Q: What does r²SCAN+U give for FeMnF8 [Imm2] (element: Li)?
A: The mean voltage of filling it with Li is 6.72 V and the capacity on filling it with Li is 99 mAh/g.

Q: What does HSE give for ZnSrSbF [P4/nmm]?
A: The calculated least direct gap is 0.56 eV.

Q: What does GGA-PBE give for Mn2CsP2 [I4/mmm]?
A: The largest atomic moment is 1.76 μB, the magnetisation is 0.39 T, the size of the spin polarisation at Fermi level is 67 % and the lead of parallel spins over the best other order is 0.0 meV per magnetic atom.
In experiments on it, the ordered moment is 2.94 μB (for Mn, at 3.5 K, by neutron diffraction, on a powder).

Task: estimate the r²SCAN+rVV10 result for silicon diphosphide (SiP2) [R-3m].
Answer: volume 17.0 Å³/atom
In the lab, SiP2 (Pa-3) shows a volume of 15.28 Å³/atom (diffraction).

Q: What does r²SCAN give for SnAg2BaTe4 [I222]?
A: The formation energy is -0.66 eV/atom.

Task: estimate the r²SCAN result for LaAuZn4Si2 [P4/mmm].
Answer: volume 18.3 Å³/atom

Q: What does HSE give for AlAgP2Se6 [C2]?
A: The calculated least direct gap is 2.30 eV.

Task: estimate the HSE result for Lu4C3 [I-43d].
Answer: calculated least direct gap 1.21 eV

Task: estimate the GGA-PBE result for Zr7B10S2 [P-6m2].
Answer: density 6.03 g/cm³, energy above competing phases 21 meV/atom, cohesive energy 7.03 eV/atom and states at Fermi level 0.12 per eV per atom

Q: What does HSE give for antimony telluride (Sb2Te3) [C2/m]?
A: The calculated least direct gap is 0.66 eV.

Task: estimate the r²SCAN result for GaNi2Y [P63/mmc].
Answer: density 7.02 g/cm³, cohesive energy 4.62 eV/atom and states at Fermi level 0.53 per eV per atom

Q: What does r²SCAN give for cubic antiperovskite ZnNi3N?
A: The bulk modulus is 216 GPa.